Calculated properties

Compound, Symmetry, Case, measured, Method, Result
InTe, P-6m2, "sheet, 3 layers", "InTe (P63/mmc): band gap 2.1 eV (film, 1 layer, scanning tunnelling spectroscopy)", HSE06+D3(BJ), theoretical band gap 1.29 eV
Ge2SSe, Pmc21, "sheet, 3 layers", -, rev-vdW-DF2, hole mass (harmonic mean over directions) 0.414 m_e